| formula | symmetry | functional | volume [Å3/atom] | lab value |
|---|---|---|---|---|
| ZrTaC₂ | No. 166 | PBEsol | 11.8 | - |
| hexagonal BaTiS3 | P63/mmc | WC | 22.1 | volume = 22.92 Å³/atom (diffraction) |